Calculated properties

## Ir4ZnB3 [Pmmm]
DFT (r2SCAN) results
average volume per atom: 11.8 Å3/atom

## Hf2Br6Cl [#2]
hybrid DFT (HSE06) results
calculated energy band gap: 1.12 eV

## ThCaGe3 [#71]
DFT-PBEsol results
density: 7.04 g/cm³
density of states at the Fermi level: 0.27 per eV per atom

## GeO2–SnO2 alloy (45% SnO2) doped with Al to 10^16 cm⁻³ and grown at 700 °C, anion share 0.3 and a hydrogen partial pressure of 10^−4 bar
VASP (PBEsol) results
remark: hydrogen from H2 or its compound with the anion, whichever gives it the lower chemical potential
Fermi energy ε_F at a temperature of 300 K: 0.959 eV
log10 of the compensating charge density in cm⁻³: 16.89
supersaturation in energy terms: -0.0922 eV

## Ir3Co5P4 [#215], (100) face
RPBE results
DFT (RPBE) adsorption energy for N*: -0.82 eV
DFT (RPBE) adsorption energy for O*: -0.08 eV
RPBE adsorption energy difference E_ads(N) − E_ads(O): -0.74 eV

## Tb5Ni2Te2 [Cmcm]
DFT (r2SCAN) results
remark: 4f moments left out; the magnetic order is undecided
maximum local magnetic moment: 0.07 μB
magnetic polarization J: 0.02 T
magnitude of the spin polarization at the Fermi level: 11 %
min(E_non-FM) − E_FM: 3 meV per magnetic atom

## Al3GaZn2O8 [#166]
DFT (r2SCAN) results
E_ST (hole): 0.29 eV
ε_STH − ε_VBM: 0.98 eV

## Hf2TlTe4 [#12]
r²SCAN+rVV10 results
E_form: -0.82 eV atom⁻¹

## GdSBr [#59]
r²SCAN+rVV10 results
magnetic moment: 0.00 μB per atom

## kesterite ZnCu2GeS4 [#82], (100) face
HSE06, with the vacuum from r²SCAN+rVV10 results
HSE06 ionization potential: 6.65 eV
electron affinity χ of the lowest-energy surface calculated with HSE06: 4.48 eV

## YAP (AlYO3)
DFT (LDA) results
average volume per atom: 9.8 Å3/atom
experiment: AlYO3 (P63/mmc): volume 12.34 Å³/atom (diffraction)

## Ca3O4H2 [#166]
r²SCAN+rVV10 results
E_ST (hole): 0.49 eV
ε_STH − ε_VBM: 1.56 eV

## Ac8(AsO3)7(AsO4) [Pm]
DFT (r2SCAN) results
density: 7.49 g/cm³
formation energy ΔE_cp relative to the most competing phases: 24 meV atom⁻¹

## LaPdAs [P63/mmc]
DFT (r2SCAN) results
density: 7.91 g/cm³
formation energy ΔE_cp relative to the most competing phases: -51 meV atom⁻¹
E_coh: 5.03 eV atom⁻¹
density of states at the Fermi level: 0.12 per eV per atom

## Ge:Ga ([Ga] = 10^20.64 cm⁻³) grown at 900 °C
HSE (25% exact exchange in Si, 33% in Ge) defect energies with mass action results
log10 hole carrier concentration (cm-3): 20.64
log10 of the solubility limit in cm⁻³: 20.72

## YNaO2 [#166]
DD-RSH-CAM with spin-orbit coupling results
calculated bandgap difference (lowest direct − fundamental, DD-RSH-CAM): 0.00 eV

## PdSrO2 [#123]
DFT (r2SCAN) results
E_form: -1.81 eV atom⁻¹

## AlSr2H4I3 [#7]
r²SCAN+rVV10 results
calculated direct gap E_g^dir: 4.03 eV

## Si with 9×10¹⁴ cm⁻³ As at +0.1% strain
VASP (PBEsol) results
binding energy: 35.6 meV
root-mean-square radius: 3.07 nm
temperature of free-carrier freeze-out: 62.2 K

## ThY2Te3 [#71]
r²SCAN+rVV10 results
average volume per atom: 29.7 Å3/atom

## LuNaTe2 [#166]
hybrid DFT (HSE06) results
calculated energy band gap: 1.94 eV

## TiGe2N4 [P-3m1]
DD-r²SCANH with spin-orbit coupling results
calculated energy band gap: 1.99 eV

## Sr3SbBO3 [#194]
r²SCAN+rVV10 results
magnetic moment: 0.00 μB per atom

## Ni Σ5(310) grain boundary co-doped with B and Hf
Our DFT code (PBE) results
excess energy per unit grain boundary area: -1.06 J/m²
average segregation energy: -1.43 eV per solute
solute embrittlement potency (EP): -0.654 eV per solute

## Os3Au on Os(0001) at 275 °C and 1000 Pa
VASP (RPBE) results
remark: counted from water less hydrogen
ΔE_O: -0.19 eV

## BiDyBa2O6 [#225]
mBJ results
remark: 4f levels left out
calculated difference between the lowest direct gap and the fundamental band gap in mBJ: 0.03 eV

## Ba3ScTe2Se3 [P63/mcm]
r²SCAN+rVV10 results
density: 5.61 g/cm³
formation energy ΔE_cp relative to the most competing phases: 6 meV atom⁻¹
E_coh: 4.74 eV atom⁻¹
density of states at the Fermi level: 0.16 per eV per atom

## MoWO6 [#4]
r²SCAN+rVV10 results
average volume per atom: 12.7 Å3/atom

## TlS [#225], (331) face
DFT-PBE results
surface energy per unit area: 0.14 J/m²

## TaLuO4 [#88]
DFT (r2SCAN) results
magnetic moment: 0.00 μB per atom

## AlZr3C2 MAX phase
DFT (r2SCAN) results
average volume per atom: 16.0 Å3/atom

## HSi–Si(CH3) dimer structure
Quantum ESPRESSO (PBE, equivalent core) results
ΔE_B(Si 2p) of the right atom: 0.37 eV